Calculated properties

Task: estimate the SCAN result for AlY4LaO9 in #8 (remark: doubtful: it includes the strain energy of another functional's geometry).
Answer: formation energy -3.8 eV/atom

Task: estimate the DFT-PBEsol result for TlSe-type InGaSe2 in I4/mcm (started as P4/ncc).
Answer: formation energy -0.5 eV/atom

Task: estimate the PET-OMat-S (machine-learned potential) result for Sr2Fe2BiPN in Cm.
Answer: formation energy -0.6 eV/atom

Q: What does RPA@r2SCAN give for SnMgN2 in #166?
A: The formation energy is -0.4 eV/atom.

In the lab, Sb2Se3 (orthorhombic, Pnma) shows a formation enthalpy of -127 kJ/mol.
Task: estimate the SevenNet-l3i5 (machine-learned potential) result for rhombohedral Sb2Se3 in R-3m (remark: doubtful: it includes the strain energy of another functional's geometry).
Answer: formation energy -0.3 eV/atom

Task: estimate the PET-OMat-S (machine-learned potential) result for Ni4CuSn2Sb in I4/mmm.
Answer: formation energy 0.2 eV/atom

Q: What does SevenNet-l3i5 (machine-learned potential) give for K2GeI6 in #87?
A: The formation energy is -0.9 eV/atom.

Q: What does DFT (LDA) give for Au3AgIn3Sb2 in I-4m2 (remark: doubtful: it includes the strain energy of another functional's geometry)?
A: The formation energy is 0.0 eV/atom.

Q: What does WC give for AlPtLaO6 in #149 (remark: doubtful: it includes the strain energy of another functional's geometry)?
A: The formation energy is -2.0 eV/atom.

Q: What does hybrid DFT (HSE06) give for CaCdPH in R-3m (remark: doubtful: it includes the strain energy of another functional's geometry)?
A: The formation energy is -0.6 eV/atom.

Q: What does DFT (LDA) give for BiK2SbO4 in #5?
A: The formation energy is -1.5 eV/atom.

Q: What does RPA@PBEsol give for RuCoIrTi in #216 (remark: doubtful: it includes the strain energy of another functional's geometry)?
A: The formation energy is -0.1 eV/atom.

Q: What does rev-vdW-DF2 give for LaFI2 in #194?
A: The formation energy is -2.7 eV/atom.

Q: What does DFT-PBEsol give for SnAu5Mg in #123?
A: The formation energy is -0.2 eV/atom.

Q: What does SevenNet-0 (machine-learned potential) give for Be4CdTe5 in P3m1?
A: The formation energy is -0.4 eV/atom.

Q: What does r2SCAN+SOC give for GaY2Sc2P5 in #166 (remark: doubtful: it includes the strain energy of another functional's geometry)?
A: The formation energy is -1.3 eV/atom.

Task: estimate the rMS-RPBEl result for InAgS2 in #166 (remark: doubtful: it includes the strain energy of another functional's geometry).
Answer: formation energy -0.2 eV/atom

Q: What does DFT (r2SCAN) give for Sc4GeSe3 in Cmmm?
A: The formation energy is -1.7 eV/atom.

Task: estimate the PBEsol+D3(BJ) result for Cu5Hg in #189 (remark: doubtful: it includes the strain energy of another functional's geometry).
Answer: formation energy 0.1 eV/atom

Q: What does rev-vdW-DF2 give for In2CdS4 in #160?
A: The formation energy is -0.6 eV/atom.

Q: What does SCAN+rVV10 give for Fe5Pb in Cmmm (remark: doubtful: it includes the strain energy of another functional's geometry)?
A: The formation energy is 0.2 eV/atom.

Task: estimate the DFT (r2SCAN) result for Ni5Co2Ru5 in #12 (remark: doubtful).
Answer: formation energy 0.2 eV/atom

Q: What does OFR2 give for MgSr4O5 in #139 (remark: doubtful: it includes the strain energy of another functional's geometry)?
A: The formation energy is -2.7 eV/atom.

Task: estimate the DFT (r2SCAN) result for TlScK2I6 in #146 (remark: doubtful: it includes the strain energy of another functional's geometry).
Answer: formation energy -1.5 eV/atom

Task: estimate the PET-OMat-S (machine-learned potential) result for HfRuIn5 in P4/mmm.
Answer: formation energy -0.1 eV/atom

Task: estimate the DFT-PBEsol result for ULi4Na2O6 in #164.
Answer: formation energy -2.1 eV/atom

Experimentally, KHF2 (I4/mcm) has a formation enthalpy of -927.8 kJ/mol, or -2.404 eV/atom (298.15 K, evaluated thermochemical table).
Q: What does SevenNet-0 (machine-learned potential) give for KHF2 in #166?
A: The formation energy is -2.3 eV/atom.

Task: estimate the RPA@r2SCAN result for MoNbTi2C3 in #8 (remark: doubtful: it includes the strain energy of another functional's geometry).
Answer: formation energy -0.7 eV/atom

Q: What does WC give for Ag3FeC6N6 in #162 (remark: doubtful: it includes the strain energy of another functional's geometry)?
A: The formation energy is 0.5 eV/atom.

Task: estimate the OFR2 result for InAl2Ga2Sb3As2 in Cm (remark: doubtful: it includes the strain energy of another functional's geometry).
Answer: formation energy -0.3 eV/atom

Task: estimate the DFT (LDA) result for GaNiPtLi in #216.
Answer: formation energy -0.6 eV/atom

Q: What does DFT-PBEsol give for PbPd8Mg6As in #10?
A: The formation energy is -0.6 eV/atom.